First-principles data

cubic TiVMnFe [F$\bar{4}$3m] (nonmagnetic calculation) was studied in r²SCAN, where its volume equals 12.1 Å³ per atom. Within r2SCAN+U+rVV10, the (211) face of tetragonal Ni(NO$_3$)$_2$ [I4$_1$/a] is found to have an E$_{surf}$ of 0.29 J m-2. Within r²SCAN, orthorhombic Zr$_6$AlTe [Cmcm] is found to have a mass per unit volume of 6.64 g/cc, an energy above the convex hull of competing phases of 65 meV/atom, a cohesive energy of the solid of 5.38 eV atom⁻¹ and a DOS at E$_F$ of 0.84 per eV per atom. trigonal Sr$_4$HfTiGe$_2$O$_{12}$ [P3$_2$21] was studied in r²SCAN, where its total magnetic moment per atom equals 0.00 μ_B/atom. Within r2SCAN+rVV10, against HSE06's band edges, the Sb$_{\mathrm{Te}}$ defect in orthorhombic LaTeI [Pnma] is found to have a dopant acceptor ionisation energy from the valence-band edge of 1.14 eV and an ionisation energy of the defect's deepest level with respect to the closer band edge of 1.14 eV. Within r²SCAN, the (312) face of cubic WSi [P2$_1$3] is found to have an E$_{surf}$ of 2.60 J m-2. kagome-staircase Ni$_3$V$_2$O$_8$ was studied in r2SCAN+U, where its incompressibility equals 142 GPa. Experiment gives it a bulk modulus of 143 GPa (powder, high-pressure X-ray diffraction to 7.6 GPa). Within r2SCAN+rVV10, the (10$\bar{1}$4) face of rhombohedral Pt$_8$Cu$_3$Ag$_5$ [R$\bar{3}$m] is found to have an E$_{surf}$ of 1.98 J m-2. Within r2SCAN+rVV10, the (210) face of cubic Hf$_6$AgHg [Pm$\bar{3}$] is found to have an E$_{surf}$ of 2.22 J m-2. tetragonal InAlSb$_2$ [I$\bar{4}$2d] (start: r²SCAN) was studied in G0W0 from r2SCAN, where its minimum over k of E$_c$(k) − E$_v$(k) in r2SCAN-based G0W0 equals 1.40 eV and its r2SCAN-based G0W0 direct–fundamental gap difference equals 0.00 eV. rhombohedral Li$_2$Ta$_2$Mo$_3$Si$_2$N$_{10}$ [R3m] was studied in GGA-PBEsol, where its mass per unit volume equals 7.41 g/cc, its energy above the convex hull of competing phases equals 114 meV/atom and its DOS at E$_F$ equals 0.33 per eV per atom. cubic KF [Fm$\bar{3}$m] was studied in GGA-PBEsol, where its average surface energy γ$_{avg}$ of the Wulff particle equals 0.19 J m-2, its equilibrium morphology flatness equals 1, its equilibrium crystal shape (ECS) elongation equals 1 and its formation energy ΔE$_f$ for a 5 nm crystallite equals -2.682 eV atom⁻¹. Within r2SCAN+rVV10, monoclinic In$_{23}$MoAs$_8$Te$_{24}$ [Cm] is found to have a mass per unit volume of 5.67 g/cc, an energy above the convex hull of competing phases of 53 meV/atom, a cohesive energy of the solid of 3.06 eV atom⁻¹ and a DOS at E$_F$ of 0.00 per eV per atom. BiNi5S4 [P4/mmm] was studied in r2SCAN+rVV10, where its enthalpy of formation equals -0.36 eV atom⁻¹. trigonal MnNi$_2$Al$_3$ [P$\bar{3}$m1] was studied in r²SCAN, where its enthalpy of formation equals -0.50 eV atom⁻¹. hexagonal Ta$_3$CdP$_2$S$_2$ [P$\bar{6}$m2] was studied in r²SCAN, where its incompressibility equals 92 GPa. Within r²SCAN, trigonal Zr$_3$TaC$_3$Bi$_2$ [P3m1] is found to have a total magnetic moment per atom of 0.00 μ_B/atom. Within r²SCAN, orthorhombic ScAsS [Cmce] is found to have an enthalpy of formation of -1.51 eV atom⁻¹. Within r²SCAN, ZnBe2O3 [Cmc21] is found to have a volume of 8.2 Å³ per atom. Within r²SCAN, rhombohedral CsSc$_2$Hf$_5$N$_8$ [R$\bar{3}$m] is found to have a total magnetic moment per atom of 0.00 μ_B/atom. Within r2SCAN+rVV10, HgBeTe2 (mercury beryllium telluride) [I-42d] is found to have a hydrogenic acceptor ionization energy E$_A$ of 25.6 meV, an effective acceptor Bohr radius a$_A$ of 19.1 Å and an ε$_{static}$ (point-charge screening) of 14.6. Within r²SCAN, the (110) face of monoclinic Sr$_6$Ga$_2$O$_8$(NH$_2$)F [C2] is found to have an E$_{surf}$ of 0.83 J m-2. Within GGA-PBEsol, monoclinic MgTi$_2$B$_6$ [C2/m] is found to have an incompressibility of 221 GPa. triclinic HfZrO$_4$ [P$\bar{1}$] was studied in HSE06, where its theoretical minimum direct band gap equals 5.43 eV.